Simulation summary

- NbMoSe2Te2 (P-6m2): PBE+D3(BJ) (remark: without LO-TO splitting) top optical phonon 331 cm⁻¹
- Ba₂TiSnO₆ (#25), +0.8% uniaxial strain along [001]: rigid-ion Morse (force field) (remark: doubtful) volume 13.5 Å³ per atom
- Mn₂FeNiP₂ (#26): DFT-PBE net moment 1.00 μB per atom
- Bi4S3Se3, sheet: DFT-HSE06 ionization potential 6.58 eV
- PtCu₄ (#71): MACE-MPA-0 (machine-learned potential) energy of formation -0.08 eV per atom
- SnCd2Te3 (I4/mmm): PET-MAD-S 1.6 (machine-learned potential) bulk modulus 46 GPa
- Cs4SnTeS3 (Imm2), Cm order with 33% unlike pairs: PW91 (remark: doubtful: it includes the strain energy of another functional's geometry) energy of formation -0.95 eV per atom
- CoRuNi2Ge4 (Pm), -1.2% uniaxial strain along [010]: DFT-PBEsol volume 13.3 Å³ per atom
- GeCS4 (I-4): MACE-MPA-0 (machine-learned potential) energy of formation 0.14 eV per atom
- MnP-type platinum monogermanide (#62): MS2 (remark: doubtful: it includes the strain energy of another functional's geometry) energy of formation -0.48 eV per atom [experiment: formation enthalpy -90.79 kJ/mol (direct synthesis calorimetry)]
- Al₃PAs₂ (#119): DFT-PBE theoretical smallest direct gap 1.850 eV
- ZrCd₃ (#139): revTPSS density of states within about 0.2 eV of the Fermi level 0.467 states/eV per atom